## Ca2LiPt2 [Immm, #71]
GGA-PBEsol results
ρ(300 K): 7.6 μΩ cm

## AuSb8 [P-3m1, #164]
r²SCAN results
cell volume per atom: 29.5 Å³ per atom

## CaMn2Sb2 [P-3m1, #164]
r²SCAN results
formation energy: -0.64 eV atom⁻¹

## Cl3Y [C2/m, #12]
r2SCAN+D4 results
formation energy: -2.67 eV atom⁻¹
observed: formation enthalpy = -1006 kJ/mol (298 K, solution calorimetry in 4 N HX)

## HK2NbO4 [Cc, #9]
HSE results
calculated E_g: 3.38 eV

## S2ScTl [P63/mmc, #194]
r2SCAN+rVV10 results
formation energy: -1.58 eV atom⁻¹

## BrCd2I [P3m1, #156]
r2SCAN with spin-orbit coupling results
r2SCAN spin splitting at the valence band maximum: 19 meV
Rashba spin-orbit coupling strength at the top of the valence band in r2SCAN: 0.13 eV Å
uniaxial share of the spin texture around the valence band maximum, calculated with r2SCAN: 50 %
overall uniaxial spin fraction at the valence band maximum in r²SCAN: 50 %
CBM spin splitting (r2SCAN): 3 meV

## NaS4TaTi [P2/m, #10]
r²SCAN results
maximum magnetic moment on an individual atom: 0.47 μ_B
J_s: 0.00 T
absolute DOS spin polarization at E_F: 0.0 %
energy of the lowest non-ferromagnetic order relative to the ferromagnetic state: -4 meV per magnetic atom